Computed values

Measurements on Si3N4 (P63/m) find a formation enthalpy of -828 kJ/mol, or -1.226 eV/atom (powder, 298.15 K, fluorine combustion calorimetry). beta-Si3N4 (initially P63/m) was studied in DFT-PBE (remark: doubtful: it includes the strain energy of another functional's geometry), where its formation energy equals -1.10 eV per atom.
Within DFT-PBE, CsAuO2 (P63/mmc) (remark: doubtful: it includes the strain energy of another functional's geometry) is found to have a formation energy of -0.48 eV per atom.